Calculated properties

post-perovskite MgGeO3 [#63], +1% biaxial strain parallel to (001) by PET-OMAD-S (machine-learned potential) => volume 9.3 Å³ per atom [measured: unstrained MgGeO3 (C2/c): volume = 10.88 Å³/atom (293 K, diffraction)]